Computed values

Task: estimate the DFT (r2SCAN) result for monoclinic Na$_2$AuBi$_2$ (space group C2/m).
Answer: formation energy -0.3 eV/atom

Task: estimate the hybrid DFT (HSE06) result for triclinic Li$_5$Mn$_6$O$_{12}$ (space group P1).
Answer: formation energy -2.0 eV/atom

Q: What does DFT (r2SCAN) give for orthorhombic Ti$_2$Cr$_4$Si$_5$ (space group Ibam)?
A: The formation energy is -0.5 eV/atom.

Task: estimate the DFT (r2SCAN) result for cubic Y$_3$InN (space group Pm$\bar{3}$m).
Answer: formation energy -1.2 eV/atom

Q: What does DFT (r2SCAN) give for tetragonal Ta$_2$ZnGa$_2$Al$_3$ (space group P$\bar{4}$m2)?
A: The formation energy is -0.3 eV/atom.

Q: What does DFT (r2SCAN) give for cubic Ru$_2$MoGa (space group Fm$\bar{3}$m)?
A: The formation energy is -0.2 eV/atom.

Task: estimate the DFT (r2SCAN) result for rhombohedral Ti$_2$AsTe$_2$ (space group R$\bar{3}$m).
Answer: formation energy -0.9 eV/atom

Task: estimate the DFT (r2SCAN) result for cubic Ti$_6$ZnSn (space group Pm$\bar{3}$).
Answer: formation energy -0.2 eV/atom

Task: estimate the DFT (PBEsol) result for tetragonal HfV$_2$H$_4$ (space group I4$_1$/a).
Answer: formation energy -0.4 eV/atom

Q: What does DFT (r2SCAN) give for orthorhombic RbInTe (space group Cmcm)?
A: The formation energy is -0.8 eV/atom.

Q: What does r²SCAN+rVV10 give for Mg3Cd (space group P63/mmc)?
A: The formation energy is -0.1 eV/atom.
When it is measured, the formation enthalpy is -22.6 kJ/mol for Mg3Cd, or -0.0585 eV/atom (DO19).

Q: What does DFT (r2SCAN) give for brannerite-type MgV2O6 (space group C2/m)?
A: The formation energy is -2.7 eV/atom.
Experimentally, MgV2O6 (C2/m) has a formation enthalpy of -2200 kJ/mol, or -2.534 eV/atom (298 K, Kubaschewski's thermochemical tables).

Task: estimate the r²SCAN+rVV10 result for tetragonal InSn$_2$Sb (space group I$\bar{4}$2d).
Answer: formation energy 0.0 eV/atom

Q: What does DFT (r2SCAN) give for AgCu3V4O12 (space group Im-3)?
A: The formation energy is -1.9 eV/atom.

Q: What does r²SCAN+rVV10 give for hexagonal Na$_3$LiS$_4$ (space group P$\bar{6}$m2)?
A: The formation energy is -1.0 eV/atom.

Task: estimate the DFT (r2SCAN) result for orthorhombic Al$_4$SiC$_4$ (space group Pnma).
Answer: formation energy -0.2 eV/atom